Simulation summary

| Compound | Space group | System | Functional | Remark | Result | experiment |
|---|---|---|---|---|---|---|
| Ti3Mo3PtAl | R3 | - | DFT (PBEsol) | - | DOS near EF (about ±0.4 eV) 0.952 states/eV per atom | - |
| Li4Ga4S4TeSe3 | P1 | - | DFT (PBEsol) | - | electron band mass 0.29 m₀ | - |
| AlAuCuInTe4 | C2 | - | CAM-B3LYP | - | calculated E_gap 3.49 eV | - |
| Cl8Ge3 | P2_1/c | - | rVV10 | - | harmonic average of the effective mass of holes over crystal directions 1.578 m₀; shear modulus (VRH average) 8.88 GPa; Hill-averaged Young's modulus 23.16 GPa; highest zone-center phonon frequency of the computed cell 304.6 1/cm; νH 0.304 | - |
| CaGa5Sc4(101) slab | P4/mmm | 9.9 Å thick | HSE03 | - | electron work function 3.46 eV | - |
| ordered ScCoGe0.5Si0.5 | P4mm | - | hybrid DFT (HSE06) | - | calculated E_gap 0.00 eV | - |
| GePb2SeTe2 | C2/c | - | WC | doubtful: it includes the strain energy of another functional's geometry | mixing energy relative to Pb2GeTe3 and Pb2GeSe3 in the Immm structure 6.740 meV/atom | - |
| Ga3S2Se | Cm | sheet, 1L | TM | doubtful | electron affinity 3.50 eV | - |
| La2O6VZn | R-3 | Al at the Zn position (Al_{Zn}), 1 in every 4 substituted | Hartree-Fock | - | cell spin magnetic moment 5 Bohr magnetons; maximum site-projected spin moment 1.348 Bohr magnetons | - |
| MgZnGeO4 | Cm | - | DFT (r2SCAN) | doubtful | harmonic average of the effective mass of holes over crystal directions 2.589 m₀ | - |
| HfTe5 (hafnium pentatelluride) | Cm | sheet, thickness of 2 layers | HSE06+D3 | - | electron affinity 4.25 eV | - |
| KMnF4 (potassium tetrafluoromanganate(III)) | P2_1/c | - | DFT (r2SCAN) | - | maximum site-projected spin moment 3.416 Bohr magnetons | ordered moment 2.83 μB (for Mn, 1.5 K, neutron powder diffraction) |
| In2MgSc3(110) slab | P4/mmm | 7.5 Å thick | DFT (LDA) | - | electron work function 4.13 eV | - |
| HNZr(110) slab | F-43m | 7.0 Å thick | DFT (PBEsol) | - | ionization potential (IP) 4.38 eV | - |
| AuZn2Zr | - | (110) film, approx. thickness 9 Å, Ga instead of the outermost Zn | DFT (r2SCAN) | - | DOS near EF (about ±0.2 eV) 0.472 states/eV per atom | - |
| As2BaIrNi(100) slab | I-4m2 | 10.0 Å thick | DFT (PBEsol) | - | surface energy σ 0.86 J/m2 | - |
| Ag2GeHgSSe3(010) slab | Cm | 8.3 Å thick | r2SCAN+SOC | doubtful: it includes the strain energy of another functional's geometry | surface energy σ 0.30 J/m2 | - |
| keatite (SiO2) | P43212 | F substituting for O (site 1 of 3), 1 in 24 | r2SCAN0 | - | calculated HOMO-LUMO gap 4.326 eV; cell spin magnetic moment 1 Bohr magnetons | - |
| CdHg2Te3(110) slab | F222 | 9.0 Å thick | DFT (PBEsol) | - | electron work function 4.34 eV | - |
| AlAuHf | F-43m | neutral interstitial Hf (Hf_{i}), 48-atom supercell | DFT (PBEsol) | doubtful: the moment doesn't fit the electron count, so bands are partly filled on this k-mesh | cell spin magnetic moment 2.75 Bohr magnetons; maximum site-projected spin moment 0.834 Bohr magnetons | - |
| ordered W0.375Mo0.625 | P4mm | - | DFT (r2SCAN) | - | a-axis length 4.466 Å; lattice constant c 6.317 Å | - |
| Cr9Mo2W2 | R3m | - | PET-OMat-S (machine-learned potential) | - | V/N 13.1 Å^3/atom | - |
| LaScSe4Tl2 | P2/m | neutral La antisite on the Tl site (La_{Tl}) (site 1 of 2), 32-atom cell, μi = μi(pure element) | DFT (r2SCAN) | - | formation energy E_f -1.11 eV | - |
| ordered Cs0.5Na0.5CdSb | P-3m1 | Bi at the Sb position (Bi_{Sb}), 1 in every 8 substituted | MN15-L | - | DOS near EF (about ±0.4 eV) 0.122 states/eV per atom | - |
| Ag4Cu | I4/mmm | - | rev-vdW-DF2 | - | DOS near EF (about ±0.4 eV) 0.261 states/eV per atom | - |
| In4Ir6ScZr3 | Pm | - | MACE-MPA-0 (machine-learned potential) | - | mixing energy relative to Sc2Ir3In2 and Zr2Ir3In2 in the R3m structure -1.369 meV/atom | - |
| CaYAgS3 | C2/m | Cl substituting for S (next to 4 Ag and 2 Y), 1 in 18 | hybrid DFT (HSE06) | - | calculated max. energy gap near EF 1.710 eV; calculated HOMO-LUMO gap 0.000 eV | - |
| Na4Cd4P2BiSb | Pm | - | DFT (PBEsol) | - | calculated E_gap 0.00 eV | - |
| NiSi3Y2 | P6/mmm | neutral Y vacancy defect (Vac_{Y}) (next to 12 Si), 24-atom supercell | hybrid DFT (HSE06) | - | DOS near EF (about ±0.4 eV) 0.275 states/eV per atom | - |
| Mg5SeSrTe5 | Cm | - | hybrid DFT (HSE06) | - | average nearest-neighbor distance around Te (CN = 6) 3.023 Å; average nearest-neighbor distance around Se (CN = 6) 2.888 Å | - |
| Sc2GeSe | R-3m | neutral Se vacancy, 28-atom cell | DFT (r2SCAN) | - | DOS near EF (about ±0.4 eV) 0.298 states/eV per atom | - |
| CoCuP2Sr2 | P-6m2 | neutral P vacancy defect (Vac_{P}) (next to 3 Cu), 24-atom cell, μi = μi(pure element) | hybrid DFT (HSE06) | doubtful: it includes the strain energy of another functional's geometry | formation energy E_f 2.63 eV | - |